Calculated properties

When B1 yttrium nitride (-0.8% biaxial strain in the (110) plane) is calculated with HSE06, the calculated minimum direct energy gap is 1.481 eV, the E<sub>strained</sub> − E<sub>unstrained</sub> is 2.412 meV per atom and the mean biaxial stress (tension positive) is -3.229 GPa. In experiments on unstrained YN (Fm-3m), the smallest direct gap is 1.45 eV (powder, optical absorption edge).